Computed values

V13Ni3 (P4/mmm, no. 123) by MACE-MPA-0 (machine-learned potential) (remark: without LO-TO splitting) -> ω_max(Γ) 269 cm-1
NbTaCSi (R3m, no. 160) by SevenNet-0 (machine-learned potential) (remark: without LO-TO splitting) -> ω_max(Γ) 571 cm-1
TaHfC2 (C2/m, no. 12) by PET-MAD-S 1.6 (machine-learned potential) (remark: without LO-TO splitting) -> ω_max(Γ) 659 cm-1
CdZnO2 (P3m1, no. 156), +1.5% biaxial strain in the (0001) plane by PET-OMat-S (machine-learned potential) (remark: without LO-TO splitting) -> ω_max(Γ) 497 cm-1
fluorite-type NiSi2, +2.4% uniaxial strain along [001], other dimensions held by MACE-MPA-0 (machine-learned potential) (remark: without LO-TO splitting) -> ω_max(Γ) 263 cm-1
NiAuIn (P6_3/mmc, no. 194) by PET-OMat-S (machine-learned potential) (remark: without LO-TO splitting) -> ω_max(Γ) 185 cm-1
WMoS2Te2 (P-6m2, no. 187) by DFT (LDA) (remark: without LO-TO splitting) -> ω_max(Γ) 439 cm-1
L12 MnPt3, at 1.5 GPa by SevenNet-l3i5 (machine-learned potential) (remark: without LO-TO splitting) -> ω_max(Γ) 200 cm-1
GaAlAsSb (R3m, no. 160), +6.75% shear strain between [0001] and [1-100] by DFT-PBEsol (remark: without LO-TO splitting) -> ω_max(Γ) 350 cm-1
In2NP (P3m1, no. 156) by optB88-vdW (remark: without LO-TO splitting) -> ω_max(Γ) 464 cm-1
Si2CGe (I-42d, no. 122), +2% biaxial strain in the (001) plane, other dimensions held by DFT-PBEsol (remark: without LO-TO splitting) -> ω_max(Γ) 668 cm-1
corundum-type Rh2O3, +3% biaxial strain in the (0001) plane by DFT-PBE (remark: without LO-TO splitting) -> ω_max(Γ) 555 cm-1
Ba2MnNiO6 (P4/mmm) by MACE-MPA-0 (machine-learned potential) (remark: without LO-TO splitting) -> ω_max(Γ) 423 cm-1
TiGe (F-43m), on the lattice of SnGe by DFT-PBE (remark: without LO-TO splitting) -> ω_max(Γ) 183 cm-1
Ba2ZrSnO6 (Fm-3m) by DFT-PBE (remark: without LO-TO splitting) -> ω_max(Γ) 731 cm-1
GeSi7 (P-43m, no. 215), +2% uniaxial strain along [111] by DFT-PBE (remark: without LO-TO splitting) -> ω_max(Γ) 487 cm-1
Li2BC2 (I4/mmm, no. 139) by PET-OMAD-S (machine-learned potential) (remark: without LO-TO splitting) -> ω_max(Γ) 1494 cm-1
SnHfO4 (Cmmm, no. 65) by PET-MAD-S 1.6 (machine-learned potential) (remark: without LO-TO splitting) -> ω_max(Γ) 777 cm-1
TiSi (Fm-3m, no. 225) by DFT (r2SCAN) (remark: without LO-TO splitting) -> ω_max(Γ) 401 cm-1
alpha-quartz SiO2 (P3_221, no. 154) by DFT-PBEsol (remark: without LO-TO splitting) -> ω_max(Γ) 1139 cm-1; vs observed: highest zone-centre phonon 1157 cm⁻¹ (1.5 K, infrared reflectivity fit)
Li2TaNbO6 (Pmm2, no. 25) by SevenNet-l3i5 (machine-learned potential) (remark: without LO-TO splitting) -> ω_max(Γ) 908 cm-1
AlNbO4 (Pbcn), -2.4% biaxial strain in the (001) plane by DFT-PBEsol (remark: without LO-TO splitting) -> ω_max(Γ) 870 cm-1
HfZr2CN2 (P3m1, no. 156) by PET-OMat-S (machine-learned potential) (remark: without LO-TO splitting) -> ω_max(Γ) 580 cm-1
ZnHfO3 (R3c, no. 161) by DFT-PBEsol (remark: without LO-TO splitting) -> ω_max(Γ) 757 cm-1
GeBi2Sb2Te7 (P3m1, no. 156) by rVV10 (remark: without LO-TO splitting) -> ω_max(Γ) 154 cm-1
InGaSb2 (P3m1, no. 156) by DFT-PBEsol (remark: without LO-TO splitting) -> ω_max(Γ) 204 cm-1
Pt7Rh (P4/mmm, no. 123) by GFN1-xTB (tight binding) (remark: without LO-TO splitting) -> ω_max(Γ) 157 cm-1
AlGa (P4/mmm), at 2 GPa by DFT (LDA) (remark: without LO-TO splitting) -> ω_max(Γ) 249 cm-1
Ga3AlN4 (P3m1, no. 156), +2% uniaxial strain along [0001], other dimensions held by DFT-PBE (remark: without LO-TO splitting) -> ω_max(Γ) 714 cm-1
Pb2ZnSeTe2 (P3m1, no. 156) by PET-OMat-S (machine-learned potential) (remark: without LO-TO splitting) -> ω_max(Γ) 144 cm-1
PbSnAs2 (R3m, no. 160) by PET-OMAD-S+D3(BJ) (machine-learned potential) (remark: without LO-TO splitting) -> ω_max(Γ) 242 cm-1
Cu3Co (Cmmm) by SevenNet-l3i5 (machine-learned potential) (remark: without LO-TO splitting) -> ω_max(Γ) 302 cm-1